formula, symmetry, theory, volume per atom [Å³/atom], lab value
BO2Rb, R-3c, HSE06+D3, 15.6, "volume 16.12 Å³/atom (293 K, diffraction)"